| Compound | Symmetry | Case | Method | Cell volume per atom [A^3/atom] | lab value |
|---|---|---|---|---|---|
| Be₂Ge₂PSbAs₂ | Pm | ordered, space group P1, 50% unlike pairs | r2SCAN | 20.5 | - |
| PdCd2 | C2/m | - | r2SCAN | 18.1 | - |
| CsCl-type cesium bromide | - | -1.6% equibiaxial strain in (110) | LDA | 34.7 | - |
| HfCoGe | Pnma | +3% equibiaxial strain in (010) | PBEsol | 15.1 | - |
| CdAlBSnO₆ | R3 | - | PBEsol | 11.3 | - |
| Pb2In2S3Po2 | P-3m1 | - | rVV10 | 29.3 | - |
| AuSnBi | F4̄3m | - | BEEF-vdW | 29.0 | - |
| Ca₂CuInO₃S | P4/nmm | - | HSE06 | 15.2 | - |
| HfRh3B | Pm-3m | - | r2SCAN | 13.7 | - |
| Mo2Al3 | I4/mmm | -2.4% biaxial strain in the (001) plane | PBEsol | 14.8 | - |
| fluorite hafnium oxide | - | - | PET-OMat-S (machine-learned potential) | 10.9 | volume 11.15 Å³/atom (diffraction) |
| ZrTi₆Sn₄ | R3̄m | - | PBEsol | 18.7 | - |